Simulation summary

Compound & Symmetry & Case & measured & Theory & Volume [Å3/atom] \\
\hline
ordered W0.5Mo0.5N & Cc, #9 & -3% biaxial strain in the (001) plane & - & PBE & 9.8 \\
CoCu3 & Pmm2, #25 & - & - & EAM (force field) & 11.8 \\
As2CaNi2 & I4/mmm, #139 & - & - & PBEsol & 16.1 \\
beta-Nb2N & P-31m & -1.2% biaxial strain in the (0001) plane & - & PET-OMAD-S (machine-learned potential) & 13.1 \\
Co3Fe & Pm-3m, #221 & - & - & CHGNet 0.3.0 (machine-learned potential) & 11.0 \\
In3Te4 & Fd-3m & - & - & MACE-MPA-0 (machine-learned potential) & 34.8 \\
OsNi2Sn7 & Fmm2 & - & - & PBE & 21.0 \\
AgAu2In & P-6m2, #187 & - & - & SevenNet-l3i5 (machine-learned potential) & 19.5 \\
BaSb2O6 (barium antimonate) & P-31m, #162 & - & volume = 15.59 Å³/atom (294 K, diffraction) & PBEsol & 15.7 \\
Hf2MoO8W & Cmmm, #65 & - & - & LDA & 11.7 \\
ordered Cd0.5Hg0.5Se & P-4m2, #115 & -3% biaxial strain in the (001) plane & - & LDA & 27.9 \\
W6PtPd & P4/mmm & - & - & PBEsol & 15.4 \\
PtS6SnW & P3m1, #156 & - & - & rev-vdW-DF2 & 19.9 \\
CCdFKO3 & P-6m2, #187 & - & volume = 14.44 Å³/atom (293 K, diffraction) & PET-OMat-S (machine-learned potential) & 14.7 \\
Ti2CSn MAX phase & P63/mmc & - & - & r2SCAN & 14.9 \\
BaHf2O6Sr & P4/mmm, #123 & -1.5% biaxial strain in the (110) plane & - & PBEsol & 13.8 \\
ordered Sc0.75In0.25N & P4/mmm, #123 & - & - & r2SCAN & 11.8 \\
Al4SSe2Te & P3, #143 & -1% biaxial strain in the (0001) plane & - & PET-OMat-S+D3(BJ) (machine-learned potential) & 24.8 \\
HfTaB2 & P4/mmm & - & - & WC & 12.8 \\
HfZr & Pm-3m & - & - & PBEsol & 21.5 \\
PbMgSeTe & P3m1 & at 1.5 GPa & - & revTPSS & 33.4 \\
Mo5N6Nb & C2/m, #12 & -1.5% uniaxial strain along [001] & - & PET-OMat-S (machine-learned potential) & 10.1 \\
Bi2GeS7Sb2 & P-3m1, #164 & - & - & rev-vdW-DF2 & 24.3 \\
MgSiO3 (magnesium metasilicate) & R3c, #161 & +3% uniaxial strain along [0001] & unstrained MgSiO3 (Pbca): volume = 10.39 Å³/atom (diffraction) & MACE-MPA-0 (machine-learned potential) & 8.8 \\